Computed values

According to rigid-ion Morse (force field), ordered Mg0.5Zn0.5O (R-3m) (+1.5% biaxial strain parallel to (11-20)) has a mean atomic volume of 9.5 Å³/atom.

At the Vashishta (force field) level, zinc-blende InP (F-43m) (+1.2% uniaxial strain along [110]) shows a mean atomic volume of 25.4 Å³/atom. Experimentally, unstrained InP (F-43m) has a volume of 25.03 Å³/atom (diffraction).

At the DFT (PBEsol) level, B1 lead selenide (uniaxial strain ∥ [001]: -3%) shows a mean atomic volume of 27.7 Å³/atom. Experimentally, unstrained PbSe (Fm-3m) has a volume of 28.67 Å³/atom (298 K, diffraction).

According to PET-OMAD-S (machine-learned potential), LuRu2Sn (Fm-3m) has a mean atomic volume of 16.8 Å³/atom.